First-principles data

Compound, Space group, System, Method, Remark, Result, experimental value
Ga2MnGe, P42/mnm, -, PBE, -, lattice constant a 6.166 Å; lattice constant c 6.971 Å, -
Ga3N2P, P63mc, under 6 GPa, PBEsol, -, lattice constant a 3.333 Å; lattice constant c 16.73 Å; density 5.534 g/cm³; mean distance to the nearest neighbour 1.990 Å; shortest distance from P to its first shell of neighbours 2.202 Å; longest distance from P to its first shell of neighbours 2.314 Å, -
Mn2Ba2Sb2O, P63/mmc, -, PBEsol, -, lattice constant a 4.645 Å; lattice constant c 19.65 Å; density 5.826 g/cm³; mean distance to the nearest neighbour 2.522 Å; shortest distance from Ba to its first shell of neighbours 2.682 Å; longest distance from Ba to its first shell of neighbours 3.497 Å, "a = 4.703, c = 19.94 Å (295 K, powder X-ray diffraction)"
W2Se3Te, -, "nanosheet, uniaxial strain εyy = +0.75%, y in-plane and ⊥ shortest lattice vector", PBE, -, lattice constant a 3.375 Å; lattice constant b 5.886 Å; mean distance to the nearest neighbour 2.582 Å; height between the outermost atoms 3.563 Å; shortest distance from W to its first shell of neighbours 2.549 Å; longest distance from W to its first shell of neighbours 2.738 Å, -
Ge9C, Cm, -, PBEsol, -, lattice constant a 12.74 Å; lattice constant b 3.856 Å; lattice constant c 9.448 Å; density 5.466 g/cm³; mean distance to the nearest neighbour 2.273 Å; β of the conventional cell 119.4 °, -
GaInSeTe, R3m, -, PBE+D3(BJ), -, lattice constant a 4.059 Å; lattice constant c 24.85 Å; density 5.494 g/cm³; mean distance to the nearest neighbour 2.646 Å; shortest distance from Ga to its first shell of neighbours 2.620 Å; longest distance from Ga to its first shell of neighbours 2.675 Å, -
BaN2, C2/c, -3.6% uniaxial strain along [100], r²SCAN, -, lattice constant a 6.907 Å; lattice constant b 4.468 Å; lattice constant c 7.366 Å; density 5.012 g/cm³; mean distance to the nearest neighbour 1.694 Å; shortest distance from Ba to its first shell of neighbours 2.644 Å, "BaN2 (C2/c): a = 7.161, b = 4.378, c = 7.219 Å (298 K, powder X-ray diffraction, on the paper's own axes)"
delta-tungsten mononitride, P-6m2, -, PBE, -, lattice constant a 2.868 Å; lattice constant c 2.902 Å; density 15.89 g/cm³; mean distance to the nearest neighbour 2.202 Å; shortest distance from W to its first shell of neighbours 2.202 Å; longest distance from W to its first shell of neighbours 2.202 Å, "a = 2.9 Å (hP2), density = 15940 kg/m³ (hexagonal)"
WTa3Hf2C6, C2, +2% [100] uniaxial strain, PBE, -, lattice constant a 5.635 Å; lattice constant b 9.540 Å; lattice constant c 5.497 Å; density 13.80 g/cm³; mean distance to the nearest neighbour 2.235 Å; shortest distance from C to its first shell of neighbours 2.218 Å, -
Ti4CN3, C2/m, +1.2% biaxial strain in the (001) plane, PBEsol, -, lattice constant a 10.04 Å; lattice constant b 3.023 Å; lattice constant c 5.144 Å; density 5.305 g/cm³; mean distance to the nearest neighbour 2.105 Å; shortest distance from N to its first shell of neighbours 2.106 Å, -
Hg2Cd2Cl3I5, Pmm2, +1% (001) biaxial strain, PBE+D3(BJ), -, lattice constant a 4.353 Å; lattice constant b 4.431 Å; lattice constant c 21.97 Å; density 5.357 g/cm³; mean distance to the nearest neighbour 2.705 Å; shortest distance from Cd to its first shell of neighbours 2.523 Å, -
TiNbGe4, F222, -1.5% biaxial strain in the (001) plane, PBE, -, lattice constant a 4.977 Å; lattice constant b 8.570 Å; lattice constant c 8.943 Å; density 7.510 g/cm³; mean distance to the nearest neighbour 2.649 Å; shortest distance from Nb to its first shell of neighbours 2.670 Å, -
IrMnTbAs2, P4/nmm, -, PBE, -, lattice constant a 4.235 Å; lattice constant c 10.24 Å, -
MnSnCl6, R3, -, rev-vdW-DF2, -, lattice constant a 6.322 Å; lattice constant c 17.51 Å; density 3.175 g/cm³; mean distance to the nearest neighbour 2.480 Å; shortest distance from Cl to its first shell of neighbours 2.474 Å; longest distance from Cl to its first shell of neighbours 2.520 Å, -
BiSbTe3, R3m, -1.5% (0001) biaxial strain, PBE+D3(BJ), -, lattice constant a 4.265 Å; lattice constant c 30.56 Å; density 7.383 g/cm³; mean distance to the nearest neighbour 3.049 Å; shortest distance from Bi to its first shell of neighbours 3.051 Å; longest distance from Bi to its first shell of neighbours 3.223 Å, -
Sn2CdBa, Amm2, -, PBEsol, -, lattice constant a 4.418 Å; lattice constant b 4.496 Å; lattice constant c 13.33 Å; density 6.112 g/cm³; mean distance to the nearest neighbour 3.097 Å, -
anatase hafnium oxide, -, +0.5% (001) biaxial strain, PBEsol, -, lattice constant a 3.993 Å; lattice constant c 10.40 Å; density 8.436 g/cm³; mean distance to the nearest neighbour 2.055 Å; shortest distance from Hf to its first shell of neighbours 2.055 Å; longest distance from Hf to its first shell of neighbours 2.113 Å, unstrained HfO2 (phase not stated): density = 10.108 g/cm³ (X-ray diffraction)
Mg2PbSe3, P-3m1, -, PBE, -, lattice constant a 4.042 Å; lattice constant c 10.10 Å; density 5.722 g/cm³; mean distance to the nearest neighbour 2.827 Å, -
ReMoW2Te8, Pm, +1.6% (001) biaxial strain, PBE+D3(BJ), -, lattice constant a 6.382 Å; lattice constant b 3.506 Å; lattice constant c 13.35 Å; density 9.321 g/cm³; mean distance to the nearest neighbour 2.723 Å; shortest distance from W to its first shell of neighbours 2.674 Å, -
Sn6Ge3Si, R3m, +1.6% biaxial strain in the (0001) plane, PBE, -, lattice constant a 4.504 Å; lattice constant c 54.28 Å; density 5.006 g/cm³; mean distance to the nearest neighbour 2.697 Å; shortest distance from Sn to its first shell of neighbours 2.626 Å; longest distance from Sn to its first shell of neighbours 2.876 Å, -
Ge3C2, Cm, +1.5% (001) biaxial strain, PBE, -, lattice constant a 19.75 Å; lattice constant b 3.128 Å; lattice constant c 4.817 Å; density 5.570 g/cm³; mean distance to the nearest neighbour 1.956 Å; shortest distance from C to its first shell of neighbours 1.499 Å, -
CuC2N2S2, -, nanosheet, LDA, doubtful, lattice constant a 3.652 Å, -
Sc2InAl3N6, C2/m, -, PBE, -, lattice constant a 9.773 Å; lattice constant b 4.382 Å; lattice constant c 6.191 Å; density 4.876 g/cm³; mean distance to the nearest neighbour 2.145 Å; β of the conventional cell 108.2 °, -
TbCo3Ga2, P6/mmm, -, PBE, -, lattice constant a 8.984 Å; lattice constant c 3.838 Å, "a = 8.813, c = 4.063 Å (diffraction)"
Mo2WTa2, Fmmm, +1.5% (001) biaxial strain, PBEsol, -, lattice constant a 3.222 Å; lattice constant b 4.635 Å; lattice constant c 22.12 Å; density 14.83 g/cm³; mean distance to the nearest neighbour 2.703 Å; shortest distance from W to its first shell of neighbours 2.677 Å, -
GdCu3Ga7, R-3c, -, PBE+U, -, lattice constant a 7.937 Å; lattice constant c 20.39 Å, -
Ni2CoHfSi4, Pm, -0.8% [100] uniaxial strain, PBE, -, lattice constant a 4.975 Å; lattice constant b 3.470 Å; lattice constant c 6.593 Å; density 7.059 g/cm³; mean distance to the nearest neighbour 2.352 Å; shortest distance from Hf to its first shell of neighbours 2.733 Å, -
alpha-silicon nitride, -, +2.4% (0001) biaxial strain, PBE, -, lattice constant a 7.997 Å; lattice constant c 5.591 Å; density 3.009 g/cm³; mean distance to the nearest neighbour 1.756 Å; shortest distance from Si to its first shell of neighbours 1.746 Å; longest distance from Si to its first shell of neighbours 1.779 Å, "unstrained Si3N4 (trigonal, P31c): density = 3.17 g/cm³; unstrained Si3N4 (α, P31c): a = 7.752, c = 5.62 Å (wool, X-ray diffraction)"
GaAlO3, R3c, -, LDA, -, lattice constant a 4.851 Å; lattice constant c 13.09 Å; density 5.405 g/cm³; mean distance to the nearest neighbour 1.871 Å; shortest distance from Ga to its first shell of neighbours 1.902 Å; longest distance from Ga to its first shell of neighbours 2.072 Å, -
Ga5N2Sb3, Imm2, under 3 GPa, r²SCAN, -, lattice constant a 3.163 Å; lattice constant b 22.56 Å; lattice constant c 5.116 Å; density 6.751 g/cm³; mean distance to the nearest neighbour 2.283 Å; mean distance from the Sb site to its 4 nearest neighbours 2.825 Å, -
beta-NaFeO2-type magnesium silicon nitride, -, +2% (010) biaxial strain, PBEsol, -, lattice constant a 5.382 Å; lattice constant b 6.367 Å; lattice constant c 5.094 Å; density 3.060 g/cm³; mean distance to the nearest neighbour 1.836 Å; shortest distance from Mg to its first shell of neighbours 2.082 Å, "MgSiN2 (Pna21): a = 5.271, b = 6.469, c = 4.984 Å (10 K, time-of-flight neutron powder diffraction, on the paper's own axes); unstrained MgSiN2 (Pna21): density = 3.14 g/cm³ (ceramic, 300 K)"
Fe5CoNi2B8, Pm, -, PBEsol, -, lattice constant a 5.237 Å; lattice constant b 2.985 Å; lattice constant c 7.864 Å; density 7.321 g/cm³; mean distance to the nearest neighbour 1.949 Å; β of the conventional cell 90.41 °, -